Calculated properties

Crystal	Symmetry	System	Method	Remark	Result	experimental value
ordered MnS0.5Se0.5	C2/m	+1.6% [001] uniaxial strain	mBJ	-	total magnetic moment per atom 0.0 μB/atom	-
C15 TaV2	Fd-3m	+3.6% isotropic strain within the (001) plane	PW91	-	volume per atom 16 Å3/atom	unstrained TaV2 (Fd-3m): volume 15.29 Å³/atom (diffraction)
CdHgSeTe	P3m1	-	Stillinger-Weber (force field)	-	bulk modulus K 47 GPa	-
PdNiGe2	P21/m	+1.5% isotropic strain within the (010) plane	CHGNet 0.3.0 (machine-learned potential)	-	strain energy 1.165 meV/atom; direction-averaged in-plane stress σ_ip (positive for tension) 0.731 GPa	-
LiF (lithium fluoride)	-	-	DFT (LDA)	-	volume per atom 7 Å3/atom	volume 8.17 Å³/atom (diffraction)
YInN2	P4/nmm	-0.75% isotropic strain within the (001) plane	MACE-MPA-0+D3(BJ) (machine-learned potential)	-	strain energy 1.453 meV/atom; direction-averaged in-plane stress σ_ip (positive for tension) -2.297 GPa	-
CsSnF3	Pm-3m	-	HSE06@PBE	-	calculated minimum direct energy gap 2.222 eV	-
SnGeC14	P-4m2	-1% biaxial strain in the (001) plane	DFT-r2SCAN	-	strain energy 3.424 meV/atom; direction-averaged in-plane stress σ_ip (positive for tension) -7.059 GPa	-
Pt4Ni4GeSi7	Pm	-3.6% isotropic strain within the (001) plane	DFT-PBE	-	volume per atom 13 Å3/atom	-
ScYO3	R-3	-	DFT (LDA)	-	elastic stiffness c33 224.3 GPa; elastic stiffness c44 75.35 GPa; isotropic Poisson ratio (VRH) 0.317; aggregate compressional wave velocity V_P 7.482 km/s; S-wave velocity of the polycrystalline material 3.870 km/s; elastic Debye temperature θ_D 556.3 K	-
SrZrNi4P4	C2/m	-	DFT-r2SCAN	doubtful: it includes the strain energy of another functional's geometry	ΔH_f -0.9 eV atom⁻¹	-
BaSrZr2O6	Amm2	-	PBE+U	-	electron effective mass 0.55 mₑ	-